First-principles data

When orthorhombic RuCuAl2 [Amm2, orthorhombic] (-3% biaxial strain in the (001) plane, other dimensions held) is calculated with DFT (PBE), the theoretical band gap is 0.00 eV. When cubic BaSrNb2O6 [Fm-3m, cubic] (on the lattice of BaSrTi2O6) is calculated with DFT-LDA, the theoretical band gap is 0.00 eV. When monoclinic ZrTa2SnS8 [P2, monoclinic] is calculated with HSEsol, the theoretical band gap is 0.00 eV. When PbGeSSe [Pm] is calculated with PBE0, the theoretical band gap is 1.78 eV. When hexagonal MoSSe [P-6m2, hexagonal] (-2.25% biaxial strain in the (0001) plane, other dimensions held) is calculated with GFN1-xTB (tight binding) (remark: doubtful: it relaxed to a cell whose proportions differ from the given one's by over 8%), the theoretical band gap is 0.82 eV. In experiments on MoSSe (P3m1), the optical gap is 1.68 eV (film, 1 layer, photoluminescence). When hexagonal ordered W0.5Mo0.5Se2 [P-6m2, hexagonal] (+1.6% biaxial strain in the (0001) plane) is calculated with DFT (PBEsol), the theoretical band gap is 0.72 eV. When W0.5Mo0.5Se2 (monolayer, P63/mmc) is measured, the optical gap is 1.65 eV (monolayer, 12 K, photoluminescence). We ran rev-vdW-DF2 on rhombohedral AuAlPBr [R3m, rhombohedral] and found that its theoretical band gap is 0.00 eV. We ran r2SCAN meta-GGA on monoclinic Al2SiO5 [C2/c, monoclinic] and found that its theoretical band gap is 6.41 eV. In experiments on Al2SiO5 (Pnma), the band gap is 9.1 eV (single crystal, XPS valence edge plus core-level electron energy loss onset). When monoclinic zirconium(IV) iodide (ZrI4) [C2/c, monoclinic] (-0.75% biaxial strain in the (001) plane) is calculated with DFT (PBEsol), the theoretical band gap is 1.49 eV. When rhombohedral ordered Mg0.2Zn0.8S [R3m, rhombohedral] (+3% biaxial strain in the (0001) plane, other dimensions held) is calculated with PBE+D4, the theoretical band gap is 1.83 eV. When geikielite (magnesium metatitanate) [R-3, rhombohedral] is calculated with GW (G0W0@PBEsol), the theoretical band gap is 5.77 eV. As measured, MgTiO3 (R-3) has a band gap of 3.7 eV (298 K). When Co8Ge5Si3 [R3] is calculated with revPBE, the theoretical band gap is 0.00 eV.